compound; space group; system; functional; remark; result; lab value
triclinic FeN4 (iron nitride); P-1; biaxial ε∥ = -1%, (001) plane; PET-OMat-S (machine-learned potential); -; lowest optical-branch frequency at the BZ center (negative for an imaginary mode) 351.7 cm⁻¹; -
orthorhombic Mg3V2O8 (magnesium vanadium oxide); Cmce; +3.6% uniaxial deformation along [001]; DFT (PBEsol); -; static relative permittivity 10; unstrained Mg3V2O8 (Cmce): static permittivity 9.4 (ceramic, microwave frequency)
orthorhombic In3SbSeS; Cmcm; -; WC; doubtful: it includes the strain energy of another functional's geometry; E_mix (ref. In3SbSe2 and In3SbS2, both I4/mmm) 0.133 meV atom⁻¹; -
Au3Cu; Pmm2; -; MS-PBEl; -; enthalpy of formation 0.0 eV atom⁻¹; Au3Cu (phase not stated): formation enthalpy -16.1 kJ/mol (298 K)
alpha-V2O5; -; -; HSE06 hybrid DFT; -; calculated Eg^dir 3.743 eV; smallest direct gap 2.3 eV (powder, diffuse reflectance)
orthorhombic TaNbGe (tantalum niobium germanide); Fmmm; -; optB86b-vdW; -; DOS within ~0.2 eV of EF 0.646 states/eV per atom; -
ZrGeO4; I41/a; +1.5% biaxial strain in the (001) plane, other dimensions held; DSH; -; calculated electronic band gap 6.8 eV; -
rhombohedral GaCuC4P3N; R3m; -; r2SCAN meta-GGA; -; electron band mass 2.02 mₑ; -
Fe2Pd2Al; R-3m; on the lattice of Fe2Co2Al; DFT-LDA; -; "DOS within ~0.2 eV of EF 0.927 states/eV per atom; spin polarisation in the vicinity of the Fermi level -52.33 %; max. atomic spin moment ms 2.148 μ_B"; -
orthorhombic SnRb2BrCl3I2; Fmm2; -; DFT (PBEsol); -; calculated electronic band gap 0.9 eV; -
cubic RbCsHgTe (rubidium cesium mercury telluride); F-43m; -; DFT (PBEsol); -; "C44 10.83 GPa; νH 0.281; longitudinal sound speed in the polycrystalline material 2.083 km s⁻¹; polycrystalline transverse sound velocity 1.151 km s⁻¹; Debye temperature from elastic wave velocities 111.4 K"; -
rhombohedral ZrTe2 (zirconium telluride); R-3m; -; TM; -; "DOS within ~0.2 eV of EF 0.277 states/eV per atom; average Fermi velocity 4.470 10⁵ m/s"; -
rhombohedral AlIn4N2Sb3; R3m; -; DFT (PBEsol); doubtful; DOS within ~0.2 eV of EF 0.248 states/eV per atom; -
Na5LiSb2; P4/mmm; -; HSE06 hybrid DFT; -; calculated electronic band gap 1.1 eV; -
SrPtGe2; R-3m; -; MACE-MPA-0 (machine-learned potential); -; volume 22 Å³/atom; -
rhombohedral RbNa2LaI6 (rubidium sodium lanthanum iodide); R3; -; WC; -; volume 43 Å³/atom; -
RbBa2O6At; R-3; -; r2SCAN+D3(BJ)-ATM; -; static relative permittivity 12; -
orthorhombic GaIn3P2Sb2; Pmm2; -; HISS+SOC; -; calculated electronic band gap 0.6 eV; -
Ge3SeTe2; Immm; -; DFT (PBEsol); -; "GH 46.35 GPa; VRH Young's modulus 110.3 GPa; νH 0.189; longitudinal sound speed in the polycrystalline material 4.385 km s⁻¹; polycrystalline transverse sound velocity 2.715 km s⁻¹; Debye temperature from elastic wave velocities 307.7 K"; -
rhombohedral NiSnF6 (nickel tin fluoride); R-3; under 2.5 GPa pressure; r2SCAN meta-GGA; -; lowest optical-branch frequency at the BZ center (negative for an imaginary mode) 158.1 cm⁻¹; -
orthorhombic ZrZn5 intermetallic; Cmmm; -; PET-OMat-S (machine-learned potential); -; lowest optical-branch frequency at the BZ center (negative for an imaginary mode) 86.38 cm⁻¹; -
tetragonal La2CoCuC (lanthanum cobalt copper carbide); P4/mmm; -; N12; -; calculated electronic band gap 0.0 eV; -
ScYO3; R-3; on the lattice of ScInO3; TASK; -; calculated Eg^dir 6.099 eV; -
Mg2NCl; P63/mmc; -; DFT (PBEsol); without LO-TO splitting; top zone-centre optical mode 578 cm⁻¹; -